| Compound | Space group | Theory | Mean atomic volume [Å³ per atom] | lab value |
|---|---|---|---|---|
| As₂CuU | P4/nmm | r²SCAN | 19.0 | - |
| zinc-blende GaN | F-43m | r2SCAN+rVV10 | 11.3 | GaN (P63mc): volume = 11.52 Å³/atom (diffraction) |
| C₂Hf₃Rh | P6₃/mmc | r²SCAN | 14.3 | - |
| HfZr | P-6m2 | r²SCAN | 22.9 | - |
| Cu₂S₂Sr | I4₁/amd | r²SCAN | 22.1 | - |
| NbSn2 | Fddd | r²SCAN | 22.5 | volume = 22.12 Å³/atom (diffraction) |
| Si₃V₅ | I4/mcm | r²SCAN | 12.8 | volume = 13.21 Å³/atom (diffraction) |
| Al₅LaNi₂ | Immm | r²SCAN | 17.0 | - |
| HfRhZn | Cmcm | r²SCAN | 16.5 | - |
| GaGeO₃ | P-31m | r²SCAN | 12.4 | - |
| Dy₃Hg₃Pd₂ | P-62m | r²SCAN | 22.5 | - |
| Cu2BeGeSe4 | I-42m | r2SCAN+rVV10 | 20.1 | - |
| LuZr | P-6m2 | r²SCAN | 25.8 | - |
| BaGe2 | Pnma | r2SCAN+rVV10 | 29.9 | BaGe2 (I41/amd): volume = 27.76 Å³/atom (diffraction) |
| Ni₂Sc₃Si₃ | Cmcm | r²SCAN | 15.6 | volume = 15.80 Å³/atom (diffraction) |
| Au₂Ge₃La₂ | Cmcm | r²SCAN | 22.4 | - |
| CNb₂P MAX phase | - | r²SCAN | 13.7 | - |
| Co3Ir2 | C2/m | r²SCAN | 12.5 | - |
| Te₈Ti₅ | C2/m | r²SCAN | 26.3 | - |
| Ba₆Ga₂O₁₀ | I4/m | r²SCAN | 17.9 | - |
| BaS₃Sn | Pnma | r2SCAN+rVV10 | 24.4 | - |
| Hf₂S | P6₃/mmc | r²SCAN | 19.4 | - |
| CdO₅Se₂ | C2/c | r2SCAN+rVV10 | 14.7 | volume = 14.89 Å³/atom (298 K, diffraction) |
| NaCdAlF6 | Pnma | r²SCAN | 12.5 | volume = 12.52 Å³/atom (diffraction) |
| Zr5Ti3N8 | R-3m | r²SCAN | 11.1 | - |
| Al₂As₄Ca₃ | C2/c | r2SCAN+rVV10 | 23.9 | - |
| Hg3SiS2F6 | P-3m1 | r2SCAN+rVV10 | 17.0 | - |
| O₂RbSc | P6₃/mmc | r²SCAN | 14.6 | volume = 14.63 Å³/atom (diffraction) |
| CuLaOSe | P4/nmm | r²SCAN | 18.1 | volume = 18.19 Å³/atom (diffraction) |
| monoclinic AlNbO4 | C2/m | r²SCAN | 11.8 | - |
| AsTi | P6₃/mmc | r²SCAN | 17.3 | - |
| CV₄ | I4₁/amd | r²SCAN | 11.8 | - |